Calculations on RhFe₆NiSr₈O₂₄ (#221) with r²SCAN yield a formation enthalpy of -2.17 eV atom⁻¹.
With HSE06, we obtain for Cu7Mn4InGe4Se16 (P1) a volumetric mass density of 5.11 g/cm^3 and an E_hull (compound itself excluded from the hull) of 63 meV atom⁻¹.
Calculations on the (001) facet of La₂Ni₂Zn intermetallic (#71) (non-spin-polarized) with r²SCAN yield a work function φ of 2.30 eV.
With HSE06, we obtain for tungstic oxide (#185) a computed minimum direct band gap of 3.49 eV, a volumetric mass density of 6.41 g/cm^3 and an E_hull (compound itself excluded from the hull) of 9 meV atom⁻¹. In the lab, WO3 (P21/c) shows a smallest direct gap of 3.5 eV (direct optical gap, photoelectrochemical) and a density of 7.16 g/cm³ (crystalline, approximate).
Calculations on CuAu-I AlGaAs₂ with r²SCAN yield a mean atomic volume of 22.8 Å3/atom.
Calculations on V₄AlMg₄LiO₁₀ (#12) with r2SCAN+U yield a rigidity modulus of 119 GPa and a modulus of elasticity of 290 GPa.
With r2SCAN+rVV10, we obtain for Na2Cu17 (P4/nmm) a volumetric mass density of 7.07 g/cm^3, an E_hull (compound itself excluded from the hull) of 40 meV atom⁻¹, an E_coh per atom of 3.78 eV atom⁻¹ and an electronic density of states at the Fermi level N(E_F) of 0.34 per eV per atom.
With r2SCAN+rVV10, we obtain for the (10-10) facet of KMo₃Se₃ (potassium molybdenum selenide) (#176) a surface energy σ of 0.30 J/m².
With HSE06, we obtain for (CH₄)₈(CS₂) (#1) a computed E_g of 4.75 eV.
With r2SCAN+rVV10, we obtain for Cd2TeSe (R3m) a rigidity modulus of 14 GPa and a modulus of elasticity of 38 GPa.
Calculations on zirconium tungstate (#5) with G₀W₀@r2SCAN (with r2SCAN's spin-orbit coupling added) yield a computed min. direct gap (G0W0, incl. SOC) of 4.29 eV and a computed difference between the direct and fundamental band gaps (G0W0+SOC) of 1.19 eV.
Calculations on the (211) facet of TiFe₄Co₄ intermetallic (#139) with r²SCAN yield a work function φ of 4.23 eV.
Calculations on NiZrSiTe (#129) with r²SCAN yield a volumetric mass density of 7.14 g/cm^3, an E_hull (compound itself excluded from the hull) of 403 meV atom⁻¹, an E_coh per atom of 4.83 eV atom⁻¹ and an electronic density of states at the Fermi level N(E_F) of 0.23 per eV per atom.
Calculations on Tl2Zn3F8 (C2/m) with HSE06 yield a computed minimum direct band gap of 5.28 eV.
Calculations on the (11-20) facet of Fe₂Co₃Ga intermetallic (#164) with r²SCAN yield a work function φ of 4.77 eV.
Calculations on the (100) facet of CdZn₃O₄ (cadmium zinc oxide) (#31) with r2SCAN+rVV10 (remark: from the mean of two faces 0.7 eV apart) yield a semi-local DFT ionization potential (IP) of 6.08 eV and an electron affinity E_ea calculated with a semilocal XC functional of 5.34 eV.
With r²SCAN, we obtain for Fe₄Ga₂B (iron gallium boride) (#140) a computed E_g of 0.00 eV.
With r²SCAN, we obtain for LiHf₂N₃ (lithium hafnium nitride) (#194) a net magnetic moment μ of 0.00 μB/atom.
Calculations on monoclinic As2Se3 (P21/c) with r2SCAN+rVV10 yield a formation enthalpy of -0.14 eV atom⁻¹. When As2Se3 (P21/c) is measured, the formation enthalpy is -85.9 kJ/mol (at 298 K, by fluorine combustion calorimetry).
Calculations on Ta₃Au₄ intermetallic (#139) with r²SCAN yield a formation enthalpy of -0.06 eV atom⁻¹.
Calculations on Mo₂Be₃Si (molybdenum beryllium silicide) (#212) with r²SCAN yield a bulk elastic modulus of 217 GPa.
Calculations on the (210) facet of Ca₃GaO (calcium gallium oxide) (#221) with r²SCAN yield a surface energy σ of 0.95 J/m².
Calculations on rock-salt titanium mononitride(100) (#225) with LDA yield a surface energy σ of 1.72 J/m².
Calculations on BeCN₂(100) (#33) with r²SCAN yield a surface energy σ of 1.49 J/m².